Ta2Ni2AlIn [P-4m2]
functional: SevenNet-l3i5 (machine-learned potential)
volume: 17 Å³/atom

WMo3S2Te6 [Imm2], +1.5% biaxial strain in the (010) plane
functional: rev-vdW-DF2
volume: 24 Å³/atom

Mn3Al2Ge [Cmmm]
functional: DFT-PBEsol
volume: 13 Å³/atom

CeAgCd2 [P42/mmc]
functional: SevenNet-0 (machine-learned potential)
volume: 24 Å³/atom

TiFe4Al8 [I4/mmm], at 5 GPa
functional: DFT-PBEsol
volume: 13 Å³/atom

NiTi [P-3], -1% biaxial strain in the (0001) plane
functional: PET-OMAD-S (machine-learned potential)
volume: 13 Å³/atom
measured: unstrained NiTi (P-3): volume = 13.66 Å³/atom (diffraction)

AuS2TaO7 [Cmcm]
functional: MACE-MPA-0+D3(BJ) (machine-learned potential)
volume: 15 Å³/atom

CaGeC2O6 [R-3]
functional: DFT-PBEsol
volume: 12 Å³/atom

Sr2FeNbO6 [C2/m], -1.2% uniaxial strain along [010]
functional: HISS
remark: not the ground state
volume: 12 Å³/atom

NaSrSb [P63/mmc]
functional: SCAN+rVV10
volume: 31 Å³/atom

La6Co2Pt [P-31m]
functional: DFT-r2SCAN
volume: 33 Å³/atom

C18H15BrF3NO [P1]
functional: SevenNet-l3i5+D3(BJ) (machine-learned potential)
volume: 10 Å³/atom
measured: volume = 10.73 Å³/atom (233 K, diffraction)